{"compound": "tetragonal Ti2HfPb3O9", "space_group": "P4/mmm", "system": "at 1.5 GPa", "method": "SevenNet-l3i5 (machine-learned potential)", "volume [Å³/atom]": 13.1}
{"compound": "KLiWO4", "space_group": "I-4", "method": "HSE", "theoretical band gap [eV]": 6.44}
{"compound": "monoclinic Zn2CaS3", "space_group": "C2/m", "method": "GGA-PBEsol", "hole mass (harmonic mean over directions) [m_e]": 0.503, "shear modulus (Hill average) [GPa]": 29.67, "Young's modulus (Hill average) [GPa]": 79.10, "Poisson's ratio (Hill average)": 0.333, "longitudinal speed of sound in a polycrystal [km/s]": 5.360}
{"compound": "orthorhombic Zr2HfN", "space_group": "Immm", "system": "(001) biaxial strain, ε = +1.5%", "method": "DFT-LDA", "theoretical band gap [eV]": 0.00}
{"compound": "tetragonal Ag4ScCa2Ge3", "space_group": "P-4m2", "system": "lattice fixed to that of Ca2ScPd4Ge3", "method": "r²SCAN", "mean distance to the nearest neighbour [Å]": 2.624, "mean distance from the Ag site to its first shell of neighbours [Å]": 2.578}
{"compound": "fcc Ti", "method": "EAM (force field)", "longitudinal speed of sound in a polycrystal [km/s]": 5.698, "transverse speed of sound in a polycrystal [km/s]": 2.771, "elastic Debye temperature [K]": 354.1, "measured": "Ti (P63/mmc): longitudinal speed of sound = 5.99 km/s (298 K), transverse speed of sound = 3.12 km/s (at room temperature), Debye temperature = 420 K (low-temperature value)"}
{"compound": "triclinic C14H14N4O6", "space_group": "P-1", "method": "DD-RSH-CAM", "theoretical smallest direct gap [eV]": 6.106}
{"compound": "tetragonal Sn4ZnPt3La2", "space_group": "P-4m2", "system": "(001) biaxial strain, ε = -1.5%", "method": "GGA-PBEsol", "remark": "doubtful", "energy relative to the unstrained cell [meV/atom]": 1.943}
{"compound": "NaYO2", "space_group": "P63/mmc", "system": "at 10 GPa", "method": "HSE06+BSE", "binding energy of the lowest direct exciton [eV]": 0.716, "refractive index at 589 nm with excitons": 2.012}
{"compound": "orthorhombic Ir2Ti", "space_group": "Pnma", "method": "DFT-LDA", "remark": "doubtful: it includes the strain energy of another functional's geometry", "energy relative to the Cmmm structure [meV/atom]": 46.76}
{"compound": "BaSiF6", "space_group": "Fm-3m", "method": "HSE", "mean electron mass [m_e]": 0.63}
{"compound": "NiAs-type TiTe", "space_group": "P6_3/mmc", "method": "DFT-LDA", "remark": "without LO-TO splitting", "top optical phonon [cm-1]": 256}